DFT results

monoclinic SiO₂ (P2₁), (100) slab, 4.3 Å thick layer by PBE0@PBE → computed smallest direct gap 8.229 eV; vs experimental value: bulk SiO2 (P42/mnm): optical gap 8.75 eV (single crystal, 290 K, optical absorption threshold)